DFT results

LDA predicts that tetragonal MgPbBi2 (space group P4/mmm) (biaxially strained by -2.4% in the (001) plane) has a mean atomic volume of 27.1 Å³/atom.
PBEsol predicts that tetragonal Co2ZnSn (space group P4/mmm) (collinear AFM, moments changing sign from one (100) plane to the next) has a mean atomic volume of 13.0 Å³/atom.
PBEsol predicts that fcc Pt has a mean atomic volume of 15.0 Å³/atom. Experimentally, it has a volume of 15.08 Å³/atom (diffraction).
r2SCAN gives monoclinic Ge5Si3 (space group Pm) a mean atomic volume of 21.7 Å³/atom.
MACE-MPA-0 (machine-learned potential) predicts that tetragonal GaSe (space group I4/mcm) (uniaxially strained by -1.2% along [110]) has a mean atomic volume of 24.1 Å³/atom. Experimentally, unstrained GaSe (P63/mmc) has a volume of 24.24 Å³/atom (diffraction).
PBE predicts that tetragonal Ga2PN (space group P-4m2) (P = 2 GPa) has a mean atomic volume of 15.7 Å³/atom.
optB88-vdW predicts that tetragonal Zn5S4Se (space group I-4m2) (biaxially strained by -1.2% in the (001) plane) has a mean atomic volume of 20.9 Å³/atom.
PBEsol gives rock-salt CaS (space group Fm-3m) a mean atomic volume of 22.4 Å³/atom. As measured, it has a volume of 23.03 Å³/atom (diffraction).